DFT results

Cu3Y3SiGe2 [P-62m, #189]
functional: DFT (PBEsol)
theoretical bandgap: 0.00 eV

Ti2LaSi2C [P4/mmm, #123]
functional: HSE06 hybrid DFT
theoretical bandgap: 0.00 eV

PtSnZrS6 [P3m1, #156]
functional: optPBE-vdW
C13: 11.58 GPa
C33: 25.74 GPa
C44: 8.72 GPa
Poisson's ratio (Voigt–Reuss–Hill average): 0.234

ZrSe [P4/nmm, #129], constrained to the ZrS lattice
functional: HSE06 hybrid DFT
density of states N(E) averaged over approximately EF ± 0.2 eV: 0.541 states/eV per atom
average Fermi velocity: 4.761 10⁵ m/s

AsS2 [C2/m, #12]
functional: HSE06+D3(BJ)
theoretical direct gap Eg,dir: 1.697 eV

Hf2La2O5Se2 [I4/mmm, #139]
functional: MACE-MPA-0 (machine-learned potential)
lowest optical phonon frequency at Γ (imaginary shown as negative): 40.20 cm-1

InGe2NbO8 [I-4m2, #119]
functional: DD-RSH-CAM
theoretical direct gap Eg,dir: 5.929 eV

Pb4SSe2Te [R3m, #160], external pressure of 3 GPa
functional: DFT (PBEsol)
V/N: 27.4 Å3/atom

calcium metaantimonate [C2/m, #12]
functional: r2SCAN meta-GGA
volumetric mass density: 5.007 g cm⁻³
mean nearest-neighbour distance: 1.981 Å
unit cell dimension a: 10.04 Å
unit cell dimension b: 3.914 Å
length of lattice vector c: 7.307 Å
lattice parameter β (conventional cell): 118.8 deg

BaMgZn [P4/nmm]
functional: DFT (PBEsol)
room-temperature resistivity: 34.4 μΩ·cm

Li5VO5 [C2/m]
functional: CAM-B3LYP
theoretical bandgap: 5.93 eV

Bi2OS2 [P4/nmm, #129], (001) in-plane biaxial strain of +3%, no out-of-plane cell relaxation
functional: DSH+SOC
theoretical bandgap: 0.71 eV
lab value: Bi2OS2 (P4/nmm): optical gap = 0.99 eV (from a Tauc plot that assumes a direct transition, at an unstated temperature, by diffuse reflectance, on a powder)

SnNi2Ta [Fm-3m, #225]
functional: DFT-LDA
lowest optical phonon frequency at Γ (imaginary shown as negative): 130.4 cm-1

TiRu [R-3m, #166]
functional: DFT-LDA
density of states N(E) averaged over approximately EF ± 0.4 eV: 0.300 states/eV per atom

Sn2HfS5Se [Cm, #8]
functional: rVV10
V/N: 24.2 Å3/atom

Hg3STe2 [Cc, #9]
functional: r2SCAN meta-GGA
mean bond length at the Te site for 4-fold coordination: 2.837 Å